DFT results

Within LDA, cubic BaZrO$_{3}$ (starting from the Amm2 structure) is found to have a mean atomic volume of 14 Å³ per atom. Experimentally, BaZrO3 (Pm-3m) has a volume of 14.73 Å³/atom (diffraction).
monoclinic Ge$_{4}$STe$_{3}$ (space group Pm) (uniaxially strained by +1% along [001]) was studied in rev-vdW-DF2 (remark: doubtful: the gap is so narrow that the bands may be inverted), where its reciprocal of the direction-averaged inverse hole effective mass equals 0.111 mₑ.
orthorhombic V$_{2}$MoN$_{3}$ (space group Immm) was studied in GGA-PBE, where its density equals 7.192 g/cc, its mean nearest-neighbour distance equals 2.066 Å, its a equals 2.937 Å, its unit cell dimension b equals 4.197 Å, its lattice parameter c equals 8.985 Å and its mean bond length between the V site and its 6 nearest neighbours equals 2.077 Å.
diamond-cubic Ge (space group Fd-3m) was studied in r²SCAN, where its Voigt–Reuss–Hill shear modulus equals 55.10 GPa, its Hill-averaged Young's modulus equals 132.3 GPa, its elastic stiffness coefficient c$_{11}$ equals 128.0 GPa, its elastic stiffness coefficient c$_{12}$ equals 46.30 GPa and its elastic stiffness coefficient c$_{44}$ equals 67.33 GPa. As measured, it has a shear modulus of 55.3 GPa, a Young's modulus of 128 GPa, a C11 of 128.35 GPa (single crystal, 298 K), a C12 of 48.3 GPa (single crystal, 300 K) and a C44 of 66.66 GPa (single crystal, 298 K).
orthorhombic Ge$_{2}$SSe (space group Pmn2$_{1}$) was studied in GW (G0W0@PBE), where its theoretical electronic band gap equals 1.1 eV. When Ge2SSe (alloy, Pnma) is measured, the band gap is 1.28 eV (optical absorption).
AuBr (space group P42/ncm) (-1.5% uniaxial strain along [100]) was studied in PBE+D3(BJ), where its strain energy per atom equals 0.268 meV atom⁻¹ and its applied uniaxial stress (σ > 0 for tension) equals -0.210 GPa.
tetragonal VNb$_{2}$CN$_{2}$ (space group I4mm) was studied in MACE-MPA-0 (machine-learned potential), where its mean atomic volume equals 11 Å³ per atom.
orthorhombic TaWN$_{2}$ (space group Pmm2) (ε$_{biax}$ = +1.5% in the (001) plane, all other strains zero) was studied in GGA-PBEsol, where its mean density of states in a window of roughly ±0.4 eV centred on E$_{F}$ equals 0.397 states/eV per atom.